Q: What does HSE06 hybrid DFT give for InSbO2 (space group #194) (remark: without LO-TO splitting)?
A: The highest-frequency Γ mode without LO–TO splitting is 547 cm⁻¹.

Q: What does SOGGA give for AlB2-type CrB2 ((11-20) plane strained biaxially by +2.25%) (remark: without LO-TO splitting)?
A: The highest-frequency Γ mode without LO–TO splitting is 951 cm⁻¹.

Task: estimate the PET-MAD-S 1.6 (machine-learned potential) result for C11b Zr2Pd (remark: without LO-TO splitting).
Answer: highest-frequency Γ mode without LO–TO splitting 209 cm⁻¹

Q: What does Stillinger-Weber (force field) give for ordered CdS0.2Se0.2Te0.6 (space group #160) (under uniaxial strain of -1.6% in the [0001] direction) (remark: without LO-TO splitting)?
A: The highest-frequency Γ mode without LO–TO splitting is 338 cm⁻¹.

Q: What does DFT (PBEsol) give for ordered Ba0.5Sr0.5PdZn (space group #164) (remark: without LO-TO splitting)?
A: The highest-frequency Γ mode without LO–TO splitting is 181 cm⁻¹.

Q: What does DFT (PBEsol) give for BaSi2 (space group #191) (under uniaxial strain of -1% in the [11-20] direction) (remark: without LO-TO splitting)?
A: The highest-frequency Γ mode without LO–TO splitting is 443 cm⁻¹.
Experiment gives BaSi2 (orthorhombic, Pnma) a highest zone-centre phonon of 486 cm⁻¹ (film, Raman microscopy).

Q: What does DFT (PBEsol) give for Y3IrAg2 (space group #164) (remark: without LO-TO splitting)?
A: The highest-frequency Γ mode without LO–TO splitting is 172 cm⁻¹.

Task: estimate the AM05 result for LiCo2Si (space group Fm-3m) (on the lattice of LiRh2Si) (remark: without LO-TO splitting).
Answer: highest-frequency Γ mode without LO–TO splitting 453 cm⁻¹

Q: What does MACE-MPA-0 (machine-learned potential) give for AuMnO2 (space group #12) (constrained to the AgMnO2 lattice) (remark: without LO-TO splitting)?
A: The highest-frequency Γ mode without LO–TO splitting is 553 cm⁻¹.

Task: estimate the r2SCAN meta-GGA result for Cr3N (space group P6322) (remark: without LO-TO splitting).
Answer: highest-frequency Γ mode without LO–TO splitting 673 cm⁻¹

Q: What does Stillinger-Weber (force field) give for ordered Cd0.5Zn0.5Se0.75Te0.25 (space group #6) (remark: without LO-TO splitting)?
A: The highest-frequency Γ mode without LO–TO splitting is 307 cm⁻¹.

Task: estimate the DFT (PBEsol) result for Hf3SnO8 (space group #215) (remark: without LO-TO splitting).
Answer: highest-frequency Γ mode without LO–TO splitting 709 cm⁻¹

Task: estimate the DFT (PBEsol) result for Ba3SnS4 (space group Pmm2) (at 6 GPa) (remark: without LO-TO splitting).
Answer: highest-frequency Γ mode without LO–TO splitting 283 cm⁻¹

Task: estimate the r2SCAN meta-GGA result for BaBi2ZrO6 (space group #148) (pressure: 4.5 GPa) (remark: without LO-TO splitting).
Answer: highest-frequency Γ mode without LO–TO splitting 669 cm⁻¹

Task: estimate the r2SCAN meta-GGA result for beta-TiCu3 (under uniaxial strain of -1.5% in the [100] direction) (remark: without LO-TO splitting).
Answer: highest-frequency Γ mode without LO–TO splitting 282 cm⁻¹

Task: estimate the HSE06 hybrid DFT result for Ta6GaSi (space group #200) (remark: without LO-TO splitting).
Answer: highest-frequency Γ mode without LO–TO splitting 235 cm⁻¹

Q: What does r2SCAN meta-GGA give for Zn2Ga2O5 (space group #160) (remark: without LO-TO splitting)?
A: The highest-frequency Γ mode without LO–TO splitting is 685 cm⁻¹.

Q: What does HSE06 hybrid DFT give for KCd2InSe4 (space group #121) ((001) plane strained biaxially by +1%) (remark: doubtful: it relaxed to a cell whose proportions differ from the given one's by over 8%; without LO-TO splitting)?
A: The highest-frequency Γ mode without LO–TO splitting is 213 cm⁻¹.

Task: estimate the r2SCAN meta-GGA result for Ta2CrFe (space group P4/mmm) (remark: without LO-TO splitting).
Answer: highest-frequency Γ mode without LO–TO splitting 296 cm⁻¹

Task: estimate the DFT-LDA result for PbTe2 (space group #140) (shear strain of +2.25% between the [110] and [001] directions) (remark: without LO-TO splitting).
Answer: highest-frequency Γ mode without LO–TO splitting 165 cm⁻¹

Q: What does r2SCAN meta-GGA give for ordered W0.375Mo0.625 (space group #123) (constrained to the W3Cr5 lattice) (remark: without LO-TO splitting)?
A: The highest-frequency Γ mode without LO–TO splitting is 330 cm⁻¹.

Q: What does DFT (PBEsol) give for cinnabar CdTe (space group P3121) (-1.2% biaxial strain in the (10-10) plane) (remark: without LO-TO splitting)?
A: The highest-frequency Γ mode without LO–TO splitting is 174 cm⁻¹.
In experiments on unstrained CdTe (F-43m), the highest zone-centre phonon is 141 cm⁻¹ (Raman scattering).

Q: What does SevenNet-l3i5 (machine-learned potential) give for MgLiCuSnS4 (space group #82) ((001) plane strained biaxially by +2%) (remark: without LO-TO splitting)?
A: The highest-frequency Γ mode without LO–TO splitting is 349 cm⁻¹.

Task: estimate the DFT (PBEsol) result for NaCl-type SnSe (under uniaxial strain of +2.4% in the [110] direction) (remark: doubtful; without LO-TO splitting).
Answer: highest-frequency Γ mode without LO–TO splitting 41 cm⁻¹